hcp Y (P63/mmc, #194), external pressure of 2 GPa | GGA-PBE | D(E) averaged from about 0.2 eV below to about 0.2 eV above E_F: 1.947 states/eV per atom | mean Fermi speed: 2.590 10⁵ m/s | direction-averaged Drude plasma frequency: 4.130 eV | free-carrier plasma energy in the ab plane: 3.468 eV | ω_p ∥ c: 5.207 eV | orientationally averaged ρλ figure of merit: 9.861 10⁻¹⁶ Ω m²
α-W2C (P-3m1), +1.6% biaxial strain in the (0001) plane | MACE-MPA-0 (machine-learned potential) | lowest Γ-point phonon frequency excluding acoustic modes (imaginary reported as negative): 75.57 cm^-1
orthorhombic tantalum sulfide Ta2S5 (Pbam, #55), external pressure of 3 GPa | r²SCAN | H − H(Cmmm): -108.3 meV/atom
monoclinic GeSi2O6 (C2, #5) | RPBE | volume: 13.5 Å³/atom
4H-SiC (P63mc, #186), initialized in form 1 of P63mc | PET-OMat-S (machine-learned potential) | ΔE relative to P3m1: 1.78 meV/atom
titanium tin selenide TiSnSe4, freestanding sheet, using the HfSnSe4 cell parameters | vdW-DF2 | work function φ: 6.19 eV
orthorhombic Ga3AsSb2 (Imm2, #44), biaxial ε_∥ = +1.6%, (001) plane | GGA-PBEsol | lattice constant a: 4.299 Å | b: 12.87 Å | c-axis length: 5.867 Å | crystal density: 5.397 g/cc | average nearest-neighbour interatomic distance: 2.543 Å | minimum distance from As to its nearest neighbors: 2.481 Å
NiTaO4 (Cmmm) | MACE-MPA-0 (machine-learned potential) (remark: without LO-TO splitting) | highest phonon wavenumber at q = 0 (without LO–TO splitting): 697 cm^-1
trigonal InAsO4 (P3121, #152), biaxial ε_∥ = +1.6%, (0001) plane | LDA | theoretical direct gap E_g,dir: 2.339 eV
Co4GeSi (P-6m2) | PET-OMat-S (machine-learned potential) | E_form: -0.22 eV atom⁻¹
cobalt chloride CoCl2, freestanding sheet, ε_biax = +1.2% in plane | r²SCAN (remark: without LO-TO splitting) | highest phonon wavenumber at q = 0 (without LO–TO splitting): 258 cm^-1
cubic intermetallic Li2MgPb (Fm-3m, #225) | revPBE | lowest Γ-point phonon frequency excluding acoustic modes (imaginary reported as negative): 121.0 cm^-1
rhombohedral hafnium tungsten titanium carbide HfWTi3C5 (R3m, #160) | GGA-PBEsol | E_form: -0.81 eV atom⁻¹
tetragonal zirconium titanium nitride ZrTi4N5 (I4/m, #87) | GFN1-xTB (tight binding) | compression modulus: 230 GPa
NaCl-type TiS | r²SCAN | D(E) averaged from about 0.2 eV below to about 0.2 eV above E_F: 0.989 states/eV per atom | mean Fermi speed: 5.511 10⁵ m/s
cubic Co (Fm-3m, #225) | GGA-PBE | second-order elastic constant C12: 184.8 GPa | second-order elastic constant C44: 144.0 GPa | maximum atom-resolved spin moment: 1.687 Bohr magnetons | Poisson's ratio (Voigt–Reuss–Hill average): 0.305 | longitudinal wave velocity of the polycrystalline aggregate: 6.302 km s⁻¹ | aggregate shear-wave velocity V_S: 3.336 km s⁻¹; vs measured: C12 160 GPa (298 K), C44 92 GPa (298 K), Poisson's ratio 0.337 (β (fcc), 298 K); Co (cubic close-packed (fcc), nanocrystalline, Fm-3m): ordered moment 1.8 μB (film, 21.6 nm, for Co, 300 K, SQUID magnetometry); Co (fcc + hcp): transverse speed of sound 2.98 km/s (polycrystal, cast, mixed 33% fcc and 67% hcp); Co (hcp, P63/mmc): longitudinal speed of sound 5730 m/s (293 K)
cubic S (Pm-3m, #221) | GGA-PBE | D(E) averaged from about 0.2 eV below to about 0.2 eV above E_F: 0.443 states/eV per atom | mean Fermi speed: 15.02 10⁵ m/s
Mg3Zn5O8 (Cm), -2.25% biaxial strain in the (100) plane | PET-MAD-S 1.6+D3(BJ) (machine-learned potential) | E(ε) − E(0): 8.043 meV/atom | average in-plane normal stress (+ tensile, − compressive): -5.061 GPa
hexagonal vanadium ruthenium nitride VRuN2 (P-6, #174), using the TaRuN2 cell parameters | LDA | D(E) averaged from about 0.4 eV below to about 0.4 eV above E_F: 0.880 states/eV per atom
tetragonal tin cadmium sulfide SnCdS2 (P4/mmm, #123) | PET-OMAD-S (machine-learned potential) (remark: without LO-TO splitting) | highest phonon wavenumber at q = 0 (without LO–TO splitting): 195 cm^-1
tetragonal tin cadmium selenide SnCdSe2 (P4/mmm, #123) | GGA-PBEsol (remark: doubtful) | mean Fermi speed: 6.740 10⁵ m/s
trigonal chromium selenide CrSe2 (P-3m1, #164), (0001) biaxial strain, ε_∥ = +3%, ε_⊥ = 0 | vdW-DF-cx | D(E) averaged from about 0.2 eV below to about 0.2 eV above E_F: 0.609 states/eV per atom | mean Fermi speed: 3.722 10⁵ m/s | spin polarisation near the Fermi level: 64.29 % | maximum atom-resolved spin moment: 2.565 Bohr magnetons
monoclinic GeSi3C3Sn (Pm, #6), -0.75% uniaxial strain parallel to [001] | r²SCAN | D(E) averaged from about 0.4 eV below to about 0.4 eV above E_F: 0.060 states/eV per atom | E(ε) − E(0): 0.759 meV/atom | stress along the uniaxial loading direction (positive for tension): -2.357 GPa
trigonal indium gallium selenide In3GaSe4 (P3m1, #156) | HSE06@PBE | theoretical direct gap E_g,dir: 0.829 eV
monoclinic zirconium telluride ZrTe3 (P21/m, #11) | r2SCAN+D3(BJ) | mean distance between the Te site and its first-shell neighbors: 2.993 Å
HfNbGe2O8 (P-4m2) | MACE-MPA-0 (machine-learned potential) | volume: 10.7 Å³/atom
MgSc2GeO6 (P21/c), at 10 GPa | HSE | theoretical band-gap energy: 6.50 eV
orthorhombic iron cobalt lead carbide Fe3Co3Pb2C2 (Pmmm, #47), biaxial ε_∥ = +0.5%, (100) plane | GGA-PBEsol | lattice constant a: 3.834 Å | b: 3.883 Å | c-axis length: 7.773 Å | crystal density: 11.23 g/cc | average nearest-neighbour interatomic distance: 2.088 Å | minimum distance from Fe to its nearest neighbors: 1.917 Å
beta-Si3N4, external pressure of 6 GPa | r2SCAN0 | theoretical band-gap energy: 7.01 eV; vs measured: Si3N4 (amorphous) at ambient pressure: band gap 5.0 eV (approximate value)
trigonal Sn3Ge3Si2 (P3m1, #156) | GFN1-xTB (tight binding) | compression modulus: 54 GPa
NbW3S8, sheet, -2.4% uniaxial strain along a shortest lattice vector | GGA-PBE | work function φ: 5.70 eV
monoclinic chromium fluoride Cr2F5 (C2/c, #15), -2.25% uniaxial strain parallel to [010] | HSEsol | magnetic moment per atom: 1.00 μB/atom